First-principles data

Within HSE06@PBE, the (010) facet of Cd2ZnSSe2 [Cm] (4.2 Å thick film) is found to have a calculated smallest direct gap of 2.981 eV.
GaNbO4 [Cmmm] was studied in HSE06@PBE, where its calculated smallest direct gap equals 3.523 eV.
The (010) facet of In2GaAs2Sb [Imm2] (6.5 Å thick film) was studied in HSE03, where its calculated smallest direct gap equals 1.047 eV.
The (11-20) facet of Al2O3 [R3m] (9.0 Å thick film) was studied in HSE06@PBE, where its calculated smallest direct gap equals 5.228 eV. Experiment gives bulk Al2O3 (α, R-3c) a band gap of 8.7 eV (single crystal).
Within rev-vdW-DF2, ordered GeSe0.5S0.5 [Pmc21] is found to have a calculated smallest direct gap of 1.088 eV. In the lab, GeSe0.5S0.5 (alloy, Pnma) shows a smallest direct gap of 1.38 eV (polarised absorption and photoreflectance).
The (010) facet of AlB2N3 [Cm] (5.3 Å thick film) was studied in HSE06@PBE, where its calculated smallest direct gap equals 3.744 eV.
The (001) surface of InAs [Pa-3] (11.1 Å film) was studied in HSE06, where its calculated smallest direct gap equals 0.867 eV. Measurements on bulk InAs (zincblende, F-43m) find a band gap of 0.35 eV (300 K).
The (001) facet of rock-salt RbCl (13.4 Å thick film) was studied in PBE, where its calculated smallest direct gap equals 4.696 eV. Measurements on bulk RbCl (Fm-3m) find a band gap of 8.3 eV.